Computed values

TlMgBa3 (Cmcm) | r2SCAN+rVV10 | mean atomic volume 43.7 A^3/atom
TeSeO4 (Cc) | r2SCAN+rVV10 | mean atomic volume 15.1 A^3/atom [experiment: TeSeO4 (P1): volume 15.14 Å³/atom (diffraction)]
Tl2SiSe3 (P-1) | r²SCAN | mean atomic volume 30.0 A^3/atom
RhNiPr (Imma) | r²SCAN | mean atomic volume 17.4 A^3/atom
GdNi2Sn (P63/mmc) | r²SCAN | mean atomic volume 17.9 A^3/atom
Ba4Sr2Gd2Co4O15 (Cc) | r2SCAN+U | mean atomic volume 14.8 A^3/atom
RuCoSrO5 (P21/c) | r2SCAN+U | mean atomic volume 12.5 A^3/atom
Co2N (P4/mmm) | r²SCAN | mean atomic volume 9.4 A^3/atom [experiment: Co2N (Pnnm): volume 9.52 Å³/atom (diffraction)]
Li4Pr3Sn4 (Immm) | r²SCAN | mean atomic volume 24.3 A^3/atom
V7NbSr32N32 (P1) | r²SCAN | mean atomic volume 18.8 A^3/atom
Al15BiAg16Se8S24 (P1) | HSE | mean atomic volume 22.6 A^3/atom
SnV3O8 (P2) | HSE | mean atomic volume 10.2 A^3/atom
Nb4MnCu8Y3Sr8O32 (P1) | r2SCAN+U | mean atomic volume 12.3 A^3/atom
YRbSe2 (P63/mmc) | r²SCAN | mean atomic volume 30.7 A^3/atom
Tl2I3O9 (P-1) | r²SCAN | mean atomic volume 17.6 A^3/atom
Sn2LaCa (Amm2) | r²SCAN | mean atomic volume 31.2 A^3/atom
CrPr2N3 (Immm) | r2SCAN+rVV10 | mean atomic volume 14.7 A^3/atom
InCd4Ag7Ge4S16 (P1) | r2SCANh | mean atomic volume 23.3 A^3/atom
CuZr7O16 (P1) | r²SCAN | mean atomic volume 11.3 A^3/atom
RbBS3 (P21/c) | r2SCAN+rVV10 | mean atomic volume 22.9 A^3/atom [experiment: volume 23.33 Å³/atom (diffraction)]
Ni4LiO5 (C2/m) | r²SCAN | mean atomic volume 8.7 A^3/atom
Sc3LiTe4 (I4/mmm) | r²SCAN | mean atomic volume 25.4 A^3/atom
BaGd2CuO5 (Gd211) (Pnma) | r²SCAN | mean atomic volume 14.1 A^3/atom [experiment: volume 14.16 Å³/atom (diffraction)]
PrO(NO3) (Aem2) | r2SCAN+D4 | mean atomic volume 13.3 A^3/atom
CrIn32Hg7Se24 (P1) | r2SCAN+rVV10 | mean atomic volume 28.1 A^3/atom
SnTiZr2O8 (P2) | r²SCAN | mean atomic volume 11.8 A^3/atom
Ca47FeSn16O16 (Cm) | r²SCAN | mean atomic volume 22.3 A^3/atom
Ti15VN8 (Imm2) | r²SCAN | mean atomic volume 12.2 A^3/atom
trigonal lithium niobate | HSE | mean atomic volume 10.5 A^3/atom [experiment: volume 10.62 Å³/atom (293 K, diffraction)]
Zn4MgY3 (P4/mmm) | r²SCAN | mean atomic volume 21.3 A^3/atom
IrSc3Si3 (Pnma) | r²SCAN | mean atomic volume 17.0 A^3/atom
Tb2SnS5 (Pbam) | r2SCAN+rVV10 | mean atomic volume 20.7 A^3/atom [experiment: volume 20.64 Å³/atom (293 K, diffraction)]